{"formula": "Ba4Mo13O14N7", "sg": "No. 123", "xc": "a learned potential, Reuss's bound at 300 K, on a structure that the potential relaxed and DFT didn't", "bulk modulus in the Reuss approximation at 300 K computed with a machine-learned force field [GPa]": 228.1}
{"formula": "MgSn2F6", "sg": "P21/c", "xc": "a learned potential, Reuss's bound at 300 K, on a structure that the potential relaxed and DFT didn't", "bulk modulus in the Reuss approximation at 300 K computed with a machine-learned force field [GPa]": 9.5}
{"formula": "La3Cu3Sb4", "sg": "No. 220", "xc": "PET-MAD, Reuss's bound at 300 K (on a structure that the potential relaxed and DFT didn't)", "bulk modulus in the Reuss approximation at 300 K computed with a machine-learned force field [GPa]": 62}
{"formula": "SmVO4", "sg": "No. 141", "xc": "a learned potential, Reuss's bound at 300 K, on a structure that the potential relaxed and DFT didn't", "bulk modulus in the Reuss approximation at 300 K computed with a machine-learned force field [GPa]": 126.9, "expt.": "bulk modulus 129 GPa (powder, high-pressure X-ray diffraction in methanol-ethanol-water)"}
{"formula": "NaCa2Al3", "sg": "No. 194", "xc": "PET-OMat, Reuss's bound at 300 K (on a structure that the potential relaxed and DFT didn't)", "bulk modulus in the Reuss approximation at 300 K computed with a machine-learned force field [GPa]": 35}
{"formula": "Sc4Ru7SiAs5", "sg": "No. 107", "xc": "a learned potential, Reuss's bound at 300 K, on a structure that the potential relaxed and DFT didn't", "bulk modulus in the Reuss approximation at 300 K computed with a machine-learned force field [GPa]": 180}
{"formula": "ThBi2", "sg": "P4/nmm", "xc": "PET-OMat, Reuss's bound at 300 K, on a structure that the potential relaxed and DFT didn't", "bulk modulus in the Reuss approximation at 300 K computed with a machine-learned force field [GPa]": 59.8}
{"formula": "Cs2Rb2OBr2", "sg": "No. 139", "xc": "a learned potential, Reuss's bound at 300 K, on a structure that the potential relaxed and DFT didn't", "bulk modulus in the Reuss approximation at 300 K computed with a machine-learned force field [GPa]": 13.3}
{"formula": "SrCu2O3", "sg": "Cmmm", "xc": "PET-OMat, Reuss's bound at 300 K (on a structure that the potential relaxed and DFT didn't)", "bulk modulus in the Reuss approximation at 300 K computed with a machine-learned force field [GPa]": 82}
{"formula": "Fe3TiO6", "sg": "No. 1", "xc": "PET-OMat, Reuss's bound at 300 K, on a structure that the potential relaxed and DFT didn't", "bulk modulus in the Reuss approximation at 300 K computed with a machine-learned force field [GPa]": 153.8}
{"formula": "IrBi2", "sg": "No. 14", "xc": "PET-OMAD, Reuss's bound at 300 K (on a structure that the potential relaxed and DFT didn't)", "bulk modulus in the Reuss approximation at 300 K computed with a machine-learned force field [GPa]": 93}
{"formula": "Cs2AsF5", "sg": "No. 107", "xc": "a learned potential, Reuss's bound at 300 K, on a structure that the potential relaxed and DFT didn't", "bulk modulus in the Reuss approximation at 300 K computed with a machine-learned force field [GPa]": 14.5}